In experiments on YCo2Ge2 (I4/mmm), a = 3.97, c = 10.06 Å (ThCr2Si2-type tetragonal, 300 K, powder x-ray diffraction). r²SCAN gives YCo2Ge2 (space group I4/mmm) a cell parameter a of 3.924 angstrom, a lattice parameter c of 10.08 angstrom, a D_calc of 7.533 g/cm^3, an average nearest-neighbor distance of 2.463 angstrom and a min. internuclear distance of 2.313 angstrom.
r²SCAN predicts that Ga substituting for Pt in A15 V3Pt (space group Pm-3n) (1 in 8) has a cell parameter a of 4.778 angstrom, an average distance from the dopant site to its 12 nearest neighbors of 2.639 angstrom and a change in cell volume per atom of -0.323 %.
GGA-PBEsol predicts that CrMnAl (space group I4mm) has a cell parameter a of 2.832 angstrom, a lattice parameter c of 8.720 angstrom, a D_calc of 6.357 g/cm^3, an average nearest-neighbor distance of 2.402 angstrom and a min. internuclear distance of 2.337 angstrom.
r²SCAN gives double perovskite MgLa2GeO6 a cell parameter a of 5.521 angstrom and a lattice parameter c of 13.33 angstrom.
r²SCAN predicts that Cd7S4Se3 (space group R3) has a cell parameter a of 10.40 angstrom and a lattice parameter c of 9.636 angstrom.
r²SCAN predicts that a Ge dopant on an In site (GeIn) (site 2 of 3) in InGaN2 (space group Amm2) (1 of 8 replaced) has a cell parameter a of 3.330 angstrom, a unit cell dimension b of 13.41 angstrom, a lattice parameter c of 9.425 angstrom, an average distance from the dopant site to its 4 nearest neighbors of 1.897 angstrom and a change in cell volume per atom of -1.360 %.
r²SCAN predicts that Ru5Ni3 (space group P-6m2) has a cell parameter a of 2.659 angstrom, a lattice parameter c of 16.39 angstrom, a D_calc of 11.27 g/cm^3, an average nearest-neighbor distance of 2.551 angstrom and a min. internuclear distance of 2.525 angstrom.
Experiment gives Tl3AsSe3 (R3m) a = 9.87, c = 7.094 Å (single crystal, single-crystal X-ray diffraction). r²SCAN gives thallium arsenic selenide (space group R3m) a cell parameter a of 10.08 angstrom and a lattice parameter c of 7.192 angstrom.
Experiment gives Ti3Ni4 (R-3) a = 11.24, c = 5.077 Å (hexagonal cell). r²SCAN predicts that Ti3Ni4 (space group R-3) has a cell parameter a of 11.15 angstrom and a lattice parameter c of 5.008 angstrom.
r²SCAN predicts that AuCu3Zn4 (space group P4/mmm) has a cell parameter a of 3.873 angstrom and a lattice parameter c of 7.090 angstrom.
r²SCAN gives a Cd dopant on a Si site (CdSi) in B20 nickel monosilicide (space group P2_13) (1 of 16 replaced) a cell parameter a of 4.493 angstrom, an average distance from the dopant site to its 7 nearest neighbors of 2.574 angstrom and a change in cell volume per atom of 1.902 %.
r²SCAN predicts that Mg2Cd3Se2Te3 (space group Cm) has a cell parameter a of 14.86 angstrom, a unit cell dimension b of 4.480 angstrom and a lattice parameter c of 10.94 angstrom.